First-principles data

* Cs3AgAuI5 (Cc): r²SCAN+rVV10 atomic volume 42.0 Å^3/atom
* Ni2PtIn5 (R-3m): DFT-r2SCAN atomic volume 19.2 Å^3/atom
* rhombohedral germanium selenide (R3m): vdW-DF-cx atomic volume 22.3 Å^3/atom [lab value: GeSe (Pnma): volume 22.57 Å³/atom (diffraction)]
* Tl2BrF (R-3m): rev-vdW-DF2 atomic volume 28.2 Å^3/atom
* Ge6SiAs4 (Cm): r²SCAN+rVV10 atomic volume 22.8 Å^3/atom
* LiMgVO4 (Cmcm): DFT-r2SCAN atomic volume 10.7 Å^3/atom [lab value: volume 10.80 Å³/atom (293 K, diffraction)]
* AcNiSi3 (I-4m2): DFT-PBEsol atomic volume 17.6 Å^3/atom
* Be(N3)2 (P-4m2): r²SCAN+rVV10 atomic volume 11.6 Å^3/atom
* K2ZnMo2O8·2H2O (P-1): r²SCAN+rVV10 atomic volume 12.8 Å^3/atom
* In2ZrBr6 (R-3): r²SCAN+rVV10 atomic volume 31.8 Å^3/atom
* LiRu3Al4 (Pmmm): DFT-r2SCAN atomic volume 13.4 Å^3/atom
* Cs2PoSeS (C2/m): DFT-r2SCAN atomic volume 37.1 Å^3/atom
* RbNa3Mg4F12 (Im-3): DFT-r2SCAN atomic volume 11.8 Å^3/atom
* NiGeS (P21/c): DFT-r2SCAN atomic volume 15.2 Å^3/atom
* 6R-CaGe2 (R-3m): rev-vdW-DF2 atomic volume 23.4 Å^3/atom
* Sr3Ru(CN)4 (R3m): r²SCAN+rVV10 atomic volume 17.9 Å^3/atom
* ThFe3Ni2 (P6/mmm): DFT-r2SCAN atomic volume 14.8 Å^3/atom
* LaC6 (P6_3/mmc): DFT-r2SCAN atomic volume 11.1 Å^3/atom
* barium sulfate (BaSO4) (I4_1/amd): DFT-r2SCAN atomic volume 14.4 Å^3/atom [lab value: BaSO4 (Pnma): volume 14.46 Å³/atom (diffraction)]
* AgAlSe2 (P-4m2): r²SCAN+rVV10 atomic volume 24.2 Å^3/atom [lab value: AgAlSe2 (I-42d): volume 23.83 Å³/atom (diffraction)]
* NaPb2SbS4 (Fmm2): DFT-r2SCAN atomic volume 25.8 Å^3/atom
* antifluorite potassium selenide: DFT-r2SCAN atomic volume 37.8 Å^3/atom [lab value: volume 37.69 Å³/atom (diffraction)]
* K2CdGe2F12 (P-4): DFT-r2SCAN atomic volume 15.6 Å^3/atom
* ThPtGa (P-62m): DFT-PBEsol atomic volume 20.7 Å^3/atom